Calculated properties

| crystal | symmetry | system | functional | remark | result | experiment |
|---|---|---|---|---|---|---|
| Ge5SSe2Te2 | Cm | (010) facet, 8.0 Å thick film | LDA | doubtful: it includes the strain energy of another functional's geometry | surface energy per unit area 0.38 J/m^2 | - |
| CuPt-ordered In2AsSb | R3m | - | GGA-PBEsol | - | unit cell dimension a 4.458 angstrom; cell parameter along the c axis 21.87 angstrom | - |
| Ba2HfZrO6 | P4/mmm | neutral v_{O} (next to 2 Hf), 30-atom simulation cell, with respect to the elemental phases | r²SCAN | doubtful: it includes the strain energy of another functional's geometry | ΔE_f 7.09 eV | - |
| In2Al2GaAs5 | C2 | - | GGA-PBEsol | - | direction-averaged hole mass m_h (harmonic mean) 0.114 m_e; excess enthalpy over a mechanical mixture of C2 In2Ga3As5 and C2 In2Al3As5 1.081 meV atom⁻¹ | - |
| FePdNi | Imm2 | (010) facet, 8.8 Å thick film | MACE-MPA-0 (machine-learned potential) | - | surface energy per unit area 2.01 J/m^2 | - |
| cristobalite silica | P41212 | Sb_{Si}, doped with 25% antimony | AM05 | - | total magnetization of the cell 1 μ_B; maximum spin magnetic moment on a single atom 0.236 μ_B | - |
| Al3InGa2P3As3 | Cm | Si_{P} (site 1 of 2), 1-in-9 replacement | GGA-PBEsol | - | unit cell dimension a 6.923 angstrom; unit-cell edge length b 11.95 angstrom; cell parameter along the c axis 6.899 angstrom; ⟨d⟩ from the doped site to its 4 NNs 2.433 angstrom; relative change in volume per atom 0.554 % | - |
| CoCuAl | F-43m | - | SevenNet-l3i5 (machine-learned potential) | - | formation energy per atom 0.09 eV per atom | - |
| SnGeSi14 | P-42m | neutral Ge_{i}, 32-atom host supercell | r²SCAN | - | calculated largest E_g near the Fermi energy 0.460 eV; calculated HOMO-LUMO gap 0.000 eV | - |
| boron phosphide (BP) | - | neutral B_{P} in a sheet, 32-atom host supercell | GGA-PBE | - | electron affinity (EA) 5.22 eV | - |
| VSiC2 | P3m1 | neutral Si_{C} (next to 4 V), 32-atom simulation cell, with respect to the elemental phases | GGA-PBE | - | ΔE_f 2.37 eV | - |
| skippenite (Bi2Se2Te) | R-3m | 2D sheet, 2-layer slab | HSE06@PBE | - | calculated electronic band gap 1.15 eV | bulk Bi2Se2Te (alloy, R-3m): band gap = 0.25 eV (ARPES at 10-80 K) |
| Ga2AlAsSb2 | Imm2 | - | LAK | doubtful: it includes the strain energy of another functional's geometry | formation energy per atom -0.31 eV per atom | - |
| Rb2TeS | P3 | Br_{Te} (site 3 of 3), 1-in-9 replacement | GGA-PBE | - | substitutional energy -1.31 eV | - |
| Ge2BiSbTe5 | Cm | - | LDA | doubtful: it includes the strain energy of another functional's geometry | formation energy per atom -0.05 eV per atom | - |
| Ti2P | P31m | Se_{P} (site 2 of 2), 1-in-9 replacement | PET-MAD-S 1.6 (machine-learned potential) | - | substitutional energy 0.71 eV | - |